First-principles data

With LDA, we obtain for the (010) surface of Ti2NbN3 (Immm) (8.6 Å film) a calculated band gap of 0.00 eV.
Calculations on the (11-20) surface of In3AlP4 (P3m1) (6.1 Å film) with PBEsol yield a calculated band gap of 1.18 eV. Experimentally, In3AlP4 (alloy, P63mc) has a band gap of 2.05 eV (nanostructure, 300 K, cathodoluminescence).
Calculations on PdTa2S2Se4 (C2/m) with PBE+D3(BJ) yield a calculated band gap of 0.00 eV.
Calculations on a nanosheet of InGaSSe (Cm) (1 layer thick) with HSE06@PBE yield a calculated band gap of 2.53 eV.
With WC, we obtain for the ordered ZnS0.5Te0.5 (11-20) surface (R3m) (slab thickness = 6.1 Å) a calculated band gap of 1.80 eV. When bulk ZnS0.5Te0.5 (alloy) is measured, the band gap is 2.36 eV.
Calculations on HfTiGe2O8 (P-1) with LDA yield a calculated band gap of 1.68 eV.
With r2SCAN, we obtain for Al3BP4 (P-43m) a calculated band gap of 1.32 eV.
Calculations on the (11-20) surface of AuInTe2 (P3m1) (9.1 Å film) with PBEsol yield a calculated band gap of 0.89 eV.
With LDA, we obtain for GeTiO3 (R-3) a calculated band gap of 1.03 eV.
Calculations on FeSn2 (I4/mcm) with PBEsol (remark: not the ground state) yield a calculated band gap of 0.00 eV.
With HSE06@PBE, we obtain for the cubic CdS (110) surface (F-43m) (slab thickness = 18.5 Å) a calculated band gap of 2.27 eV. In experiments on bulk CdS (sphalerite, F-43m), the band gap is 2.42 eV (298 K).
Calculations on beta-GaSe (P63/mmc) with PBE+D4 yield a calculated band gap of 0.84 eV. Experimentally, GaSe (P63/mmc) has a band gap of 2.0 eV.
With GFN1-xTB (tight binding), we obtain for SnGe5C6 (Cm) a calculated band gap of 2.59 eV.
Calculations on V3Bi2 (R-3m) with rev-vdW-DF2 yield a calculated band gap of 0.00 eV.
With HSE06@PBE, we obtain for the ZB InP (110) surface (slab thickness = 8.4 Å) a calculated band gap of 1.81 eV. In experiments on InP (F-43m), the band gap is 1.3 eV (p-type).
With WC, we obtain for a (001)-oriented film of ScS (thickness t ≈ 8 Å) a calculated band gap of 0.00 eV.